First-principles data

magnesium aluminate (C2221, No. 20) by r²SCAN -> mean atomic volume 12.3 Å³ per atom; vs measured: MgAl2O4 (Fd-3m): volume 9.87 Å³/atom (diffraction)
cobalt oxyhydroxide (Pnma, No. 62), (001) slab, NSP calculation by r2SCAN+rVV10 -> E_surf 1.29 J m-2
Y2RuO5 (C2/m, No. 12) by r²SCAN -> heat of formation -2.88 eV/atom
SrMo2O5 (P-1, No. 2) by r²SCAN -> calculated bandgap 0.68 eV
copper(III) fluoride (R-3c, No. 167) by r2SCAN+U+rVV10 -> density 4.71 g/cc, signed distance to the hull of all other phases (positive above) -109 meV/atom
Ga2IrO6 (P21212), (001) surface by r²SCAN -> E_surf 1.29 J m-2
ordered MgSe0.2S0.8 (I4/mmm, No. 139) by r²SCAN -> mean atomic volume 18.2 Å³ per atom
Zn3HfPN5 (Cmc21, No. 36) by r2SCAN+rVV10 -> magnetization M 0.00 μ_B/atom
Cu2ZnMnIn2O6 (Pm), start: HSE06 by G0W0@HSE06 -> HSE06+G0W0 band gap 2.08 eV, minimum direct quasiparticle gap within a single spin channel (G_0W_0, HSE06 starting point) 2.24 eV, splitting between majority- and minority-spin conduction band edges in HSE06-based G0W0 0.00 eV, VBM spin splitting (G0W0, HSE06 starting point) 0.00 eV
Mn3PtGa2 (P-6m2, No. 187) by r²SCAN -> heat of formation -0.39 eV/atom
BeGa2SiN4 (Pc, No. 7), compare: mixture by BEEF-vdW against the same mixture relaxed again -> BEEF-vdW decomposition energy ΔEd (compound minus competing-phase mixture) 21 meV/atom
Ni4Pd13Sn3 (Pmm2, No. 25) by r²SCAN -> density 11.13 g/cc, signed distance to the hull of all other phases (positive above) 34 meV/atom, crystal binding energy relative to isolated atoms 4.36 eV/atom, total density of states (TDOS) at EF 0.48 per eV per atom